First-principles data

Formula & Symmetry & System & Theory & Remark & Heat of formation [eV atom⁻¹] & experiment \\
\hline
CaGa₅ & P6̄m2 & - & GGA-PBEsol & - & -0.02 & - \\
ordered WSe₀.₅Te₁.₅ & - & free-standing 2D crystal & PW91 & doubtful: it includes the strain energy of another functional's geometry & -0.13 & - \\
Re₃MoO₁₂ & Cmmm & - & r²SCAN & doubtful: it includes the strain energy of another functional's geometry & -1.76 & - \\
gamma-TiCu & P4/nmm & - & SevenNet-l3i5 (machine-learned potential) & - & -0.17 & formation enthalpy -19.2 kJ/mol, or -0.0995 eV/atom (powder, high-temperature calorimetry) \\
SnZnO₂ & P4mm & - & SevenNet-l3i5 (machine-learned potential) & doubtful: it includes the strain energy of another functional's geometry & -1.15 & - \\
Hf₂TiCN₂ & Imm2 & - & PW91 & - & -1.69 & - \\
NaSbTe₂ & P3m1 & - & GGA-PBEsol & - & -0.27 & - \\
zincblende lithium fluoride & - & - & r²SCAN & - & -3.18 & LiF (Fm-3m): formation enthalpy -616.9 kJ/mol (298 K, NIST-JANAF thermochemical tables) \\
GeSi₅C₆ & P31m & - & PET-OMAD-S+D3(BJ) (machine-learned potential) & - & -0.20 & - \\
Ba₂BiTaO₆ & I4/m & - & MACE-MPA-0 (machine-learned potential) & - & -2.69 & - \\
SrMgTi₂O₆ & I4mm & - & revPBE & doubtful: it includes the strain energy of another functional's geometry & -2.90 & - \\
In₆AlN₇ & C2/m & - & DFT-LDA & doubtful: it includes the strain energy of another functional's geometry & -0.37 & - \\
MnFe₂Co & P3m1 & - & GGA-PBE & - & 0.06 & - \\
hexagonal InGaO₃ & P6₃/mmc & - & r²SCAN & - & -1.98 & - \\
BaBi₂Co₂O₇ & C2 & - & PBE+U & - & -1.74 & - \\
Ta₄WHf₂C₇ & Cm & - & GGA-PBE & - & -0.66 & - \\
ordered Sc₀.₅In₀.₅N & R3̄m & - & GGA-PBE & - & -0.77 & - \\
Ca₂MgF₆ & P3̄m1 & - & PET-MAD-S 1.6 (machine-learned potential) & - & -4.05 & - \\
BaAl₂SnO₆ & R32 & - & GGA-PBEsol & - & -2.42 & - \\
Fe₂CoNi & P4/mmm & - & DFT-LDA & doubtful: it includes the strain energy of another functional's geometry & 0.15 & - \\
zirconium silicon telluride & P4/nmm & - & optB88-vdW & - & -0.78 & - \\
LaIrSi₃ & I4mm & - & DFT-LDA & doubtful: it includes the strain energy of another functional's geometry & -0.89 & - \\
Cu₂HgSiO₄ & P3̄m1 & - & GGA-PBE & - & -0.57 & - \\
CoNi₂Ge₆ & I4/mmm & - & SevenNet-0 (machine-learned potential) & - & -0.21 & - \\